First-principles data

## high quartz (silica), +1.5% (11-20) biaxial strain
GGA-PBEsol results
volume per atom: 14.0 Å³/atom
experiment: unstrained SiO2 (P6222): volume = 13.23 Å³/atom (diffraction)

## SrMgCl4 [R-3m]
PET-MAD-S 1.6 (machine-learned potential) results
lowest optical phonon frequency at Γ (imaginary shown as negative): -135.7 cm-1

## Cd2SSe [Cm], ordered Cm structure with 56% unlike-atom pairs
GGA-PBEsol results
remark: doubtful: it includes the strain energy of another functional's geometry
formation energy per atom: -0.58 eV/atom

## Rb4Au7Sn2 [R-3m], ε_biax = +2.25% in the (11-20) plane, all other strains zero
PET-OMAD-S (machine-learned potential) results
energy relative to the unstrained structure: 7.783 meV atom⁻¹
⟨σ∥⟩ (tension positive): 1.767 GPa